With r²SCAN, we obtain for orthorhombic InAlN2 (Pmc21) a V/N of 13 Å³ per atom.
With BEEF-vdW, we obtain for tetragonal IrMn (P4/mmm) (under +2.4% shear between [110] and [001]) a net spin moment of 0.0 μB per atom.
With r²SCAN+D3(BJ), we obtain for triclinic C23H25NO4 (P-1) a V/N of 9 Å³ per atom. In the lab, it shows a volume of 9.66 Å³/atom (173 K, diffraction).
Calculations on Heusler Cu2MnSn (↑↑↓↓ spin order) with HSE06 yield a maximum local spin moment of 4.168 μ_B. In experiments on Cu2MnSn (Heusler, Fm-3m), the ordered moment is 4.1 μB (for Mn).